DFT results

We ran WC on L10 iron platinum and found that its volume is 13.6 Å³/atom. When FePt (P4/mmm) is measured, the volume is 13.70 Å³/atom (diffraction).